Calculated properties

We ran DFT-PBE on CuAlSiSe4 (space group I-4) (+1.5% biaxial strain in the (001) plane) and found that its strain normal to the (001) plane is -1.426 %.
We ran DFT-PBE on Zn3Ga (space group Immm) (ε_biax = +2% in the (001) plane) and found that its volume is 17 Å³ per atom.
We ran DFT-PBEsol on SrInPb (space group Pnma) and found that its density of states within about 0.4 eV of the Fermi level is 0.400 states/eV per atom.
As measured, BN (hexagonal, P63/mmc) at ambient pressure has a highest zone-centre phonon of 1370 cm⁻¹ (Lorentz oscillator parameters from literature infrared data). We ran rev-vdW-DF2 on hexagonal BN (1 GPa) (remark: without LO-TO splitting) and found that its highest zone-center phonon frequency is 1352 cm⁻¹.